Calculated properties

B2 FeCo was studied in r²SCAN, where its net moment equals 2.41 μB/atom. As measured, it has a saturation moment per atom of 2.35 μB (CuZn type, 0 K, ordered state).
Within r²SCAN, spinel sodium tungstate is found to have an electronic permittivity by r2SCAN of 2.73.
Sr2SiS4 in P21 (temperature: 600, bands: hse06, carriers: holes, doping: 19) was studied in strained cells' levels (r2SCAN, without spin-orbit coupling), where its holes' deformation potential equals 2.8 eV.
Within Boltzmann equation in r2SCAN, with Sr's mass set to 40.1, SrCaP2 in P-62m (temperature: 300, grain: 20, mass of: Sr, mass: 40.1) is found to have a share of the lattice thermal conductivity that is tunnelling between modes at 300 K by the Boltzmann equation in r2SCAN, with one element's mass changed of 4.00 %, a share of the heat-carrying phonons' scattering that is by four-phonon collisions at 300 K by the Boltzmann equation in r2SCAN, with one element's mass changed of 8.0 %, a free path beyond which half of the heat is carried at 300 K by the Boltzmann equation in r2SCAN, with one element's mass changed of 26.7 nm, a lattice thermal conductivity along a at 300 K by the Boltzmann equation in r2SCAN, with one element's mass changed of 7.47 W/(m K), a lattice thermal conductivity along b at 300 K by the Boltzmann equation in r2SCAN, with one element's mass changed of 7.47 W/(m K) and a lattice thermal conductivity along c at 300 K by the Boltzmann equation in r2SCAN, with one element's mass changed of 8.23 W/(m K).
Within r2SCAN, from the Fermi surface, Sc5AsS4 in Immm is found to have a mean plasma frequency of 5.31 eV.
The (221) facet of Sc-Ni compound ScNi in Pm-3m (spin-restricted) was studied in GGA-PBEsol, where its surface energy equals 1.67 J/m2.
Within r²SCAN, antiperovskite tetrairon nitride is found to have a volume of 10.9 Å³/atom. As measured, Fe4N (P-43m) has a volume of 10.89 Å³/atom (diffraction).
Within vdW-DF-cx, tetradymite (Bi2Te2S) in R-3m is found to have a density of 7.56 g/cm³ and an energy above competing phases of -13 meV/atom. Measurements on it find a density of 7.3 g/cm³ (tetradymite).
Within GGA-PBEsol, the Mn-Fe-Al compound Mn2Fe3Al4 in P-3m1 (remark: the magnetic order is undecided) is found to have a largest atomic moment of 1.66 μB, a magnetisation of 0.00 T, a size of the spin polarisation at Fermi level of 0.00 % and a lead of parallel spins over the best other order of -1 meV per magnetic atom.
LiRu2Si (lithium ruthenium silicide) in Fm-3m was studied in isotropic Eliashberg theory in r2SCAN, where its superconducting temperature by isotropic Eliashberg theory in r2SCAN, with any correction for spin-orbit coupling equals 5.9 K.
Within HSE, Sb3AsS6 in Pmc21 is found to have a theoretical least direct gap of 1.47 eV and a theoretical band gap with spin-orbit coupling of 1.43 eV.
BaAlSi5O2N7 in P1 was studied in HSE (remark: without LO-TO splitting), where its top optical phonon equals 1140 cm-1.
Ba2GeP2 in P21/c was studied in phonons at Γ and the response to a field (r2SCAN+rVV10), where its static permittivity, as AMSET was given it equals 16.8 and its polar phonon's effective energy equals 24 meV.
ZrCu2Zn in Fm-3m was studied in isotropic Eliashberg theory in r2SCAN, where its superconducting temperature by isotropic Eliashberg theory equals 0.0 K.
V3WAl2C2 (vanadium tungsten aluminum carbide) in P3m1 was studied in isotropic Eliashberg theory in r2SCAN, where its superconducting temperature by isotropic Eliashberg theory equals 0.0 K.
Ag2ZnSiO4 in Pc was studied in HSE, where its theoretical band gap equals 2.23 eV.